Simulation summary

| Crystal | Symmetry | Case | observed | Method | Calculated smallest direct gap [eV] |
|---|---|---|---|---|---|
| RaCaScNbO6 | F-43m | - | - | LAK | 3.334 |
| C16H11ISe | P1 | - | - | r2SCAN+D4 | 1.250 |
| trigonal ZrHf2S5Se | P3m1 | - | - | r2SCAN+rVV10 | 1.382 |
| cubic AuPF6 | Fm-3m | - | - | HSE06 | 3.258 |
| rhombohedral indium gallium zinc oxide (InGaZnO4) | R3m | +4.5% shear, axes [11-20] and [1-100] | unstrained InGaZnO4 (R-3m): band gap = 3.27 eV (powder, optical gap) | TPSSh | 2.228 |
| trigonal Mo2W2SeTe7 | P3m1 | [1-100] axis strained uniaxially by +1% | - | evGW0@PBEsol | 0.935 |
| monoclinic SnZrPb2O6 | Pm | (001) in-plane biaxial strain of -0.75% | - | HSE06@PBE | 3.902 |
| monoclinic HgZn2Se2Te | Cm | - | - | HSE06 | 1.288 |